With rev-vdW-DF2, we obtain for Hf3TiSe8 [R-3m, #166] a V/N of 24.8 Å³/atom.
Calculations on MgHg2S3 [Cm, #8] (Imm2 ordering) with PBEsol yield a 50th-percentile optical transition energy of 4.228 eV and a configurational energy (Cc ordering taken as zero) of -0.270 meV per atom.
With r2SCAN+rVV10+SOC, we obtain for CCl3F3Si [C2/m] an electron effective mass of 2.07 mₑ.
Calculations on MgBeSnPbP4 [Ama2, #40] with SCAN (remark: doubtful: it includes the strain energy of another functional's geometry) yield a configurational energy (I-4 ordering taken as zero) of 27.27 meV per atom.
Calculations on Tl3ClBr2 [P-3m1] with LDA (remark: without LO-TO splitting) yield a maximum zone-center phonon frequency (no LO-TO splitting) of 146 1/cm.
With r2SCAN, we obtain for Mg3CdHf4Co6 [Pm] a V/N of 16.0 Å³/atom.
With MACE-MPA-0 (machine-learned potential), we obtain for TaCo5Zn4 [P4/mmm, #123] a V/N of 12.6 Å³/atom.
With DSH, we obtain for MgZn2O3 [P3m1] (+2.4% uniaxial strain along [11-20], other dimensions held) a theoretical Eg^dir of 4.353 eV. Experiment gives MgZn2O3 (alloy, P63mc) a band gap of 3.99 eV (film, optical transmission).
Calculations on C2HCl5 [Pnma] (at 1 GPa) with r2SCAN+D4 yield a V/N of 19.7 Å³/atom.
Calculations on LaFe2Ga [P63/mmc, #194] with PET-OMat-S (machine-learned potential) yield a bulk modulus B0 of 84 GPa.
With GFN1-xTB (tight binding), we obtain for B6As5Sb [Pm, #6] (under biaxial strain of -2% in the (100) plane) an electron effective mass of 0.33 mₑ.
With SCAN, we obtain for MgZr3C [Pm-3m, #221] a R(589 nm) of 46.59 %, an index of refraction n for 589 nm light of 3.611, an optical extinction coefficient at a wavelength of 589 nm of 2.404, an index of refraction n for 193 nm light of 1.802 and an optical extinction coefficient at a wavelength of 193 nm of 2.149.